First-principles data

## CaSrSi (P4/nmm)
r2SCAN+rVV10 results
volume per atom: 30.9 Å3/atom
experimental value: CaSrSi (Pnma): volume = 30.63 Å³/atom (diffraction)

## (100) gamma′-tetracobalt nitride surface
r2SCAN results
r²SCAN ΔE_ads(O): -0.98 eV

## NiMn (Pnma)
r2SCAN results
rigidity modulus: 71 GPa
Young's modulus (Y): 183 GPa

## (10-1) Sn4ZrAl2O13 surface (P2/m)
r2SCAN results
γ_surf: 1.31 J/m^2

## AlGaO3 (C2/m)
r2SCAN results
rigidity modulus: 95 GPa
Young's modulus (Y): 245 GPa

## Zr4LaC2N3 (R-3m)
PBEsol results
formation enthalpy: -1.44 eV atom⁻¹

## Mo8TcSb (Cmcm), no spin
r2SCAN+rVV10 results
formation enthalpy: 0.00 eV atom⁻¹

## Cs2S (P63/mmc), (11-20) surface, atoms: as cut
HSE06, as a correction to r2SCAN+rVV10 results
IP (HSE06): 4.29 eV
HSE06 electron affinity: 1.28 eV

## Al25Cu6Co21Ge2 (Pmmm), neutral Co vacancy, Co-rich conditions
r2SCAN results
E_f: 0.97 eV

## GaBe2Hg2CuTe6 (C2), interstitial H atom
r2SCAN+rVV10, against HSE06's band edges results
donor level below the CBM: 0.77 eV
defect acceptor level above the valence band edge: 0.71 eV
deepest defect transition level, from the nearer of the VBM and CBM: 0.71 eV
E_f(H_i⁺, EF = E_VBM): 1.28 eV

## Cs2As6Te (P1)
r2SCAN+rVV10 results
magnetization M: 0.00 Bohr magnetons per atom

## TiO2 (titanium dioxide) (C2/m)
r2SCAN results
ρ: 3.46 g/cm^3
energy relative to competing phases: 45 meV per atom
E_coh: 6.74 eV atom⁻¹
experimental value: TiO2 (tetragonal 4/mmm): density = 4250 kg/m³ (single crystal); TiO2 (tetragonal): cohesive energy = 1905 kJ/mol (atomization energy at 0 K)